DFT results

1. MgZn2Te3 [P63mc], on the lattice of CdZn2Te3: MACE-MPA-0 (machine-learned potential) lowest optical phonon frequency at Γ (imaginary shown as negative) 22.65 cm⁻¹
2. rutile ZnF2 [P42/mnm]: DFT-r2SCAN (remark: doubtful) direction-averaged hole mass mh (harmonic mean) 1.703 mₑ
3. TiSSe, sheet, on the lattice of ReSSe: DFT-PBEsol (remark: doubtful) work function φ 5.09 eV
4. Sr2NiMoO6 [I4/m]: PBEsol+U (remark: not the ground state) average volume per atom 12.1 Å³ per atom [lab value: volume = 12.16 Å³/atom (diffraction)]
5. Ti4ZnPbC2 [P-6m2]: PET-OMat-S (machine-learned potential) second-order elastic constant C44 56.83 GPa
6. Nb2AsP [Imm2], +1% biaxial strain in the (001) plane: DFT-PBE E(ε) − E(0) 3.362 meV per atom, mean in-plane stress (negative in compression) 3.218 GPa
7. orthorhombic NbRuO4 [Cmmm], -1% (001) biaxial strain: SevenNet-0 (machine-learned potential) E(ε) − E(0) 1.434 meV per atom, mean in-plane stress (negative in compression) -1.980 GPa
8. orthorhombic NiV2Si6 [Immm]: optB88-vdW average volume per atom 14.5 Å³ per atom
9. rhombohedral MgSiO3 [R32], under uniaxial strain of -1.2% in the [1-100] direction: DFT-PBE mean ε_trans 0.312 %
10. monoclinic GaIn2As3 [Cc]: PET-MAD-S 1.6 (machine-learned potential) average volume per atom 26.4 Å³ per atom
11. InGa2Bi3 [I-4m2]: WC N(E) within ~0.2 eV of EF 0.151 states/eV per atom
12. cubic perovskite ZrPbO3: DFT-HSE06 theoretical smallest direct gap 3.503 eV